Simulation summary

Crystal  Space group  System  Functional  Remark  Result  measured
orthorhombic Ti4SiCN2  Pmm2, orthorhombic  -  HSE06 hybrid DFT  -  density of states within about 0.2 eV of the Fermi level 0.247 states/eV per atom  -
trigonal AgCo2Ru  P3m1, trigonal  at 3 gigapascals  r2SCAN meta-GGA  -  magnetic moment 0.85 μB per atom  -
rhombohedral Sb2GaP3  R3, rhombohedral  -  DFT (PBEsol)  without LO-TO splitting  highest zone-center phonon 293 cm⁻¹  -
tetragonal Ga6ZrMg  P4/mmm, tetragonal  -  DFT (PBEsol)  -  lowest optical phonon at the zone centre (negative if imaginary) 72.06 cm⁻¹; resistivity from phonons at 300 K (in the basal plane) 20.34 μΩ cm; resistivity from phonons at 300 K (along c) 19.60 μΩ cm; electron-phonon coupling constant λ 0.606; electrons' mean free path at 300 K 6.239 nm  -
orthorhombic Al2Ga2PAs3  Pmm2, orthorhombic  -  r2SCAN meta-GGA  -  volume 22.2 Å³ per atom  -
rhombohedral lanthanum scandate  R-3, rhombohedral  with the lattice vectors of LaYO3  rev-vdW-DF2  -  calculated smallest direct gap 3.861 eV  unstrained LaScO3 (Pnma): band gap 6.0 eV (onset of optical conductivity)
trigonal Mn3Hg3Se4Te2  P3m1, trigonal  -  HSE06 hybrid DFT  not the ground state; doubtful: it includes the strain energy of another functional's geometry  formation energy -0.58 eV per atom  -
orthorhombic lutetia  Pnma, orthorhombic  with the lattice vectors of Y2O3  r2SCAN meta-GGA  -  mean electronic relative permittivity 4.443; long-wavelength refractive index (mean over directions) 2.108  unstrained Lu2O3 (Ia-3): electronic permittivity 4, refractive index 1.9349 (single crystal, at 589.3 nm, small-prism refractometry)
InGaAs2  Pmm2  -  DFT (PBEsol)  doubtful  mean Fermi velocity 10.54 10⁵ m/s  -
tetragonal AuMgP  P4/nmm, tetragonal  -  PET-OMAD-S (machine-learned potential)  -  lowest optical phonon at the zone centre (negative if imaginary) -66.58 cm⁻¹  -
tetragonal Zn4SSe2Te  P-4m2, tetragonal  -  r2SCAN meta-GGA  -  volume 23.3 Å³ per atom  -
ZrSn2S3Se3  P3m1  +0.75% uniaxial strain along [11-20]  SCAN+rVV10  -  calculated smallest direct gap 1.492 eV  -